Computed values

Within DFT-LDA, gahnite (zinc aluminate) is found to have a volume of 9.2 Å³ per atom. Measurements on it find a volume of 9.44 Å³/atom (diffraction).

antifluorite sodium telluride (-3% uniaxial strain along [001]) was studied in r2SCAN meta-GGA, where its volume equals 31.4 Å³ per atom. Measurements on unstrained Na2Te (Fm-3m) find a volume of 32.42 Å³/atom (diffraction).

Within DFT (PBEsol), Au2S (Pn-3m) (at 1 GPa) is found to have a volume of 23.6 Å³ per atom. Experimentally, Au2S (Pn-3m) at ambient pressure has a volume of 21.09 Å³/atom (diffraction).

body-centered cubic potassium metal was studied in DFT-LDA, where its volume equals 61.5 Å³ per atom. As measured, it has a volume of 72.23 Å³/atom (78 K, diffraction).

fluorite-type barium fluoride (at 7.5 GPa) was studied in LAK, where its volume equals 18.3 Å³ per atom. Experiment gives BaF2 (Fm-3m) at ambient pressure a volume of 19.86 Å³/atom (diffraction).

Within r2SCAN meta-GGA, CuPt (I4₁/amd) is found to have a volume of 13.6 Å³ per atom.

Al₂IrRh (P4/mmm) was studied in DFT (PBEsol), where its volume equals 13.3 Å³ per atom.

3C-silicon carbide (-1.2% uniaxial strain along [110]) was studied in EDIP (force field), where its volume equals 10.3 Å³ per atom. Experimentally, unstrained SiC (F-43m) has a volume of 10.35 Å³/atom (diffraction).

Ru₂ScTi (P4/mmm) was studied in PET-OMAD-S (machine-learned potential), where its volume equals 14.9 Å³ per atom.

Hf₂N₃Ta (P6̄m2) was studied in PET-MAD-S 1.6 (machine-learned potential), where its volume equals 11.4 Å³ per atom.

Within DFT (PBE), rock-salt titanium mononitride (at 3 GPa) is found to have a volume of 9.5 Å³ per atom. Experiment gives TiN (Fm-3m) at ambient pressure a volume of 9.49 Å³/atom (diffraction).

Within CHGNet 0.3.0 (machine-learned potential), w-boron nitride is found to have a volume of 6.0 Å³ per atom. Experiment gives BN (F-43m) a volume of 5.91 Å³/atom (diffraction).

MoNW (I4̄m2) was studied in PET-OMAD-S (machine-learned potential), where its volume equals 11.9 Å³ per atom.

Hf3WAl2C2 (P3m1) was studied in DFT (PBEsol), where its volume equals 15.3 Å³ per atom.

Within r2SCAN meta-GGA, rubidium (Im3̄m) (at 3 GPa) is found to have a volume of 58.8 Å³ per atom. In experiments on Rb (Im-3m) at ambient pressure, the volume is 88.14 Å³/atom (77 K, diffraction).

wurtzite cadmium selenide (P6₃mc) (at 1 GPa) was studied in PET-MAD-S 1.6+D3(BJ) (machine-learned potential), where its volume equals 27.8 Å³ per atom. In experiments on CdSe (P63mc) at ambient pressure, the volume is 28.05 Å³/atom (diffraction).